DFT results

Q: What does PBEsol give for a sheet of AgAs2BiSe6 (on the lattice of AgP2BiSe6)?
A: The hole eff. mass (directional harmonic avg.) is 0.212 mₑ.

Q: What does r²SCAN+SOC give for InCuAu<sub>2</sub> [I4/mmm, tetragonal]?
A: The density of electronic states g(E) within roughly 0.2 eV on either side of the Fermi level is 0.273 states/eV per atom and the Fermi-surface average of v<sub>F</sub> is 13.32 10⁵ m/s.

Task: estimate the r2SCAN result for Pt<sub>3</sub>Co<sub>4</sub>Ti [I4/mmm, tetragonal] (at 9 GPa) (remark: doubtful: two programs disagree under PBEsol).
Answer: density of electronic states g(E) within roughly 0.2 eV on either side of the Fermi level 0.870 states/eV per atom and maximum spin magnetic moment on a single atom 1.776 Bohr magnetons

Q: What does PBEsol give for Au<sub>11</sub>Mn<sub>3</sub> [C2/m, monoclinic]?
A: The total magnetic moment per atom is 0.89 μB per atom.

Task: estimate the SG4 result for Ta4Nb5 [I4/mmm].
Answer: mean atomic volume 17.6 A^3/atom

Task: estimate the PBEsol result for FeMn2Si2 [Immm] (on the lattice of FeTi2Si2).
Answer: density of electronic states g(E) within roughly 0.2 eV on either side of the Fermi level 0.606 states/eV per atom, DOS spin polarization near E<sub>F</sub> -32.86 %, shear modulus (VRH average) 49.51 GPa, Young's modulus (Voigt–Reuss–Hill average) 123.7 GPa, maximum spin magnetic moment on a single atom 2.921 Bohr magnetons and Poisson's ratio ν<sub>H</sub> in the Hill approximation 0.249

Q: What does PET-OMAD-S (machine-learned potential) give for WNb<sub>3</sub>O<sub>6</sub> [R3, rhombohedral]?
A: The elastic stiffness c44 is 170.8 GPa, the Poisson's ratio ν<sub>H</sub> in the Hill approximation is 0.325, the polycrystalline P-wave velocity is 6.745 km/s, the transverse wave speed c<sub>T</sub> in a polycrystalline solid is 3.436 km/s and the Debye temperature from elastic constants is 513.5 K.

Task: estimate the GFN1-xTB (tight binding) result for Bi<sub>2</sub>SbTe<sub>4</sub> [Imma, orthorhombic].
Answer: mean atomic volume 30.6 A^3/atom

Q: What does PBEsol give for CdNaI<sub>3</sub> [R-3, rhombohedral]?
A: The electron effective mass is 0.25 mₑ.

Q: What does PBEsol give for NiFe<sub>7</sub> [Pmmm, orthorhombic] (-0.75% biaxial strain in the (001) plane)?
A: The density of electronic states g(E) within roughly 0.2 eV on either side of the Fermi level is 1.189 states/eV per atom, the DOS spin polarization near E<sub>F</sub> is -10.06 %, the maximum spin magnetic moment on a single atom is 2.527 Bohr magnetons, the strain energy E<sub>s</sub> is 1.488 meV per atom and the mean biaxial stress (tension positive) is -2.804 GPa.

Q: What does r2SCAN give for LuNiPb [P63mc]?
A: The a is 4.481 Å, the length of lattice vector c is 7.094 Å, the crystallographic density D<sub>x</sub> is 11.87 g cm⁻³, the ⟨d<sub>NN</sub>⟩ is 2.734 Å, the minimum distance from Pb to its nearest neighbors is 2.668 Å and the distance from Pb to its farthest first-shell neighbor is 3.201 Å.

Q: What does r2SCAN give for Hf<sub>3</sub>Si<sub>5</sub>Ge [C2, monoclinic]?
A: The formation energy from the elements is -0.45 eV per atom.

Q: What does LDA give for Sn<sub>6</sub>NO [R-3, rhombohedral]?
A: The density of electronic states g(E) within roughly 0.2 eV on either side of the Fermi level is 0.553 states/eV per atom.

Q: What does MS-PBEl give for MnPdP [Pmmn] (spins up-down-up-down) (remark: doubtful: it includes the strain energy of another functional's geometry)?
A: The relative total energy (ferromagnetic start = 0) is 383.4 meV per Mn atom.

Q: What does HSE06 give for Ba<sub>4</sub>AsCl<sub>5</sub> [Immm, orthorhombic] (on the lattice of Ba4AsBr5)?
A: The calculated band-gap energy is 2.41 eV.

Task: estimate the HSE06 result for HgPb<sub>4</sub>Se<sub>5</sub> [R-3m, rhombohedral].
Answer: calculated E<sub>g</sub>^dir 0.842 eV

Task: estimate the HISS result for CClN [I4mm, tetragonal] (at 4 GPa).
Answer: calculated band-gap energy 6.60 eV

Q: What does r2SCAN give for SnCrS<sub>2</sub> [R-3m, rhombohedral] (spins 120° spiral)?
A: The density of electronic states g(E) within roughly 0.4 eV on either side of the Fermi level is 0.326 states/eV per atom, the maximum spin magnetic moment on a single atom is 2.711 Bohr magnetons and the magnetic energy difference ΔE vs. the FM-start calculation is 1.082 meV per Cr atom.

Task: estimate the HSE06 result for Hg<sub>3</sub>Pb<sub>4</sub>S<sub>6</sub>Se [R3m, rhombohedral] (on the lattice of Cd4Hg3S6Se).
Answer: calculated band-gap energy 0.52 eV

Task: estimate the r2SCAN result for Al<sub>4</sub>CuZnO<sub>8</sub> [F-43m, cubic] (at 2 GPa).
Answer: total magnetic moment per atom 0.07 μB per atom

Task: estimate the mBEEF result for CaBPO5 [P3221].
Answer: mean atomic volume 10.8 A^3/atom
In the lab, it shows a volume of 10.65 Å³/atom (diffraction).

Q: What does r2SCAN give for Cr<sub>3</sub>Ta<sub>2</sub>C<sub>2</sub>N<sub>3</sub> [P3m1, trigonal] (-2.25% biaxial strain in the (0001) plane)?
A: The a is 2.761 Å, the length of lattice vector c is 13.71 Å, the crystallographic density D<sub>x</sub> is 10.72 g cm⁻³, the ⟨d<sub>NN</sub>⟩ is 2.059 Å, the minimum distance from Ta to its nearest neighbors is 2.196 Å and the distance from Ta to its farthest first-shell neighbor is 2.236 Å.

Q: What does vdW-DF2 give for C<sub>4</sub>HClN<sub>2</sub>S<sub>2</sub> [P2<sub>1</sub>/c, monoclinic] (at 0.5 GPa)?
A: The calculated E<sub>g</sub>^dir is 1.633 eV.

Q: What does LAK give for NbTiHf<sub>4</sub>N<sub>6</sub> [P3m1, trigonal] (remark: doubtful: it includes the strain energy of another functional's geometry)?
A: The formation energy from the elements is -1.69 eV per atom.